First-principles data

At the GW (G₀W₀@PBE) level, Ba2ZnWO6 [Fm-3m] (+2.4% uniaxial strain along [110]) shows a calculated E_g^dir of 4.431 eV.
According to HSE06 hybrid DFT, SrTiO2Se [Pmm2] has a calculated electronic band gap of 2.27 eV.
According to DFT-LDA, Pb3Si [R3m] has an average volume per atom of 32.3 Å^3/atom.
According to r2SCAN+rVV10, La2PbZrO6 [R-3] has a harmonic mean of the directional hole effective masses of 0.873 m_e.
According to DFT-LDA, monoclinic H2CdO2 has an average volume per atom of 9.2 Å^3/atom. Experimentally, H2CdO2 (Cm) has a volume of 9.85 Å³/atom (diffraction).
At the DFT (PBE) level, Sr2ZrTiO6 [P4mm] shows an average volume per atom of 13.5 Å^3/atom.
According to PET-MAD-S 1.6 (machine-learned potential), ZrHfMo4N6 [P-3m1] (-1% uniaxial strain along [0001]) has an E_strained − E_unstrained of 1.527 meV/atom and a σ (uniaxial, tension positive) of -4.403 GPa.
At the PBE+D3(BJ) level, TaMo3S8 [P-6m2] (+1.5% biaxial strain in the (0001) plane) (remark: doubtful) shows an electronic DOS in a window of about ±0.4 eV centered on the Fermi energy of 0.175 states/eV per atom.